crystal	symmetry	case	theory	remark	formation energy [eV atom⁻¹]	expt.
Sn<sub>2</sub>TiS<sub>6</sub>	C2/m, No. 12	-	MS2	doubtful: it includes the strain energy of another functional's geometry	-0.77	-
RuCu<sub>2</sub>Al	Fm-3m, No. 225	-	MACE-MPA-0 (machine-learned potential)	-	-0.02	-
cadmium phosphide	Ia-3, No. 206	-	MACE-MPA-0 (machine-learned potential)	-	-0.05	Cd3P2 (P42/nmc): formation enthalpy -113 kJ/mol, or -0.23425 eV/atom (298 K)
Ge4Sb3Br3	P21/m	-	PET-OMat-S (machine-learned potential)	doubtful: it includes the strain energy of another functional's geometry	-0.10	-
Co<sub>2</sub>PdNi	Cmmm, No. 65	-	MACE-MPA-0 (machine-learned potential)	-	0.08	-
MoReS<sub>2</sub>Te<sub>2</sub>	Pmn2<sub>1</sub>, No. 31	-	PET-OMAD-S (machine-learned potential)	doubtful: it includes the strain energy of another functional's geometry	-0.36	-
RuWNiAl	F-43m, No. 216	-	PET-OMat-S (machine-learned potential)	-	0.04	-
Ga4AlSbAs4	I-4m2	-	PBE+D3	-	-0.34	-
CuZnO<sub>2</sub>	P2<sub>1</sub>/m, No. 11	-	LDA	doubtful: it includes the strain energy of another functional's geometry	-1.21	-
Ta<sub>2</sub>S<sub>5</sub>	Cmmm, No. 65	-	SevenNet-l3i5 (machine-learned potential)	-	-0.68	-
TiTa<sub>2</sub>NbN<sub>4</sub>	R3m, No. 160	-	GGA-PBE	-	-1.10	-
HfZr<sub>4</sub>O<sub>10</sub>	R-3m, No. 166	-	MACE-MPA-0 (machine-learned potential)	-	-3.49	-
PbBeS<sub>2</sub>	R-3m, No. 166	-	GGA-PBE	-	-0.37	-
Ga<sub>3</sub>PAs<sub>2</sub>	Cc, No. 9	-	SevenNet-0 (machine-learned potential)	-	-0.38	-
L1₁-ordered CuPt	-	-	r²SCAN	doubtful: it includes the strain energy of another functional's geometry	-0.18	-
NbMoS2Se2	P-6m2	-	GGA-PBE	doubtful: it includes the strain energy of another functional's geometry	-0.84	-
CuPt-ordered In<sub>2</sub>AsSb	-	-	GGA-PBEsol	-	-0.11	-
AuAgCu2In2	P-6m2	-	SCAN	doubtful: it includes the strain energy of another functional's geometry	0.04	-
barium iron tantalate	P4/mmm, No. 123	-	revTPSS	not the ground state; doubtful: it includes the strain energy of another functional's geometry	-2.61	-
ScGe<sub>2</sub>SbS<sub>5</sub>	P3m1, No. 156	-	rev-vdW-DF2	-	-0.81	-
Ti2V2Si3Pd	Pmmm	-	r²SCAN	-	-0.48	-
AgFeF<sub>4</sub>	Cmmm, No. 65	-	GGA-PBEsol	-	-1.67	-
BaSrHfSnO<sub>6</sub>	I-4, No. 82	-	SevenNet-l3i5 (machine-learned potential)	-	-2.80	-
InGa<sub>3</sub>P<sub>4</sub>	R3m, No. 160	-	rVV10	doubtful: it includes the strain energy of another functional's geometry	-0.34	-
manganese arsenide	P6<sub>3</sub>/mmc, No. 194	from an initial WZ structure	MS2	not the ground state; doubtful: it includes the strain energy of another functional's geometry	-0.06	formation enthalpy -56.91 kJ/mol, or -0.2949 eV/atom (powder)
CsLi<sub>2</sub>Sb	Fm-3m, No. 225	-	PBE+D4	-	-0.30	-
PbSrSn<sub>2</sub>O<sub>6</sub>	P4/mmm, No. 123	-	GGA-PBEsol	-	-1.88	-
TiNb<sub>3</sub>Mo<sub>2</sub>C<sub>3</sub>	P3m1, No. 156	-	PET-OMat-S (machine-learned potential)	-	-0.43	-
AsTaBr<sub>8</sub>	P2/m, No. 10	-	PET-OMat-S+D3(BJ) (machine-learned potential)	-	-0.91	-
NiZnSn<sub>8</sub>	C222, No. 21	-	GGA-PBEsol	doubtful: it includes the strain energy of another functional's geometry	-0.06	-
Pb<sub>2</sub>HfSnO<sub>6</sub>	P4/mmm, No. 123	-	GGA-PBE	-	-1.97	-
WNbO<sub>4</sub>	P-42<sub>1</sub>m, No. 113	-	GGA-PBE	-	-2.19	-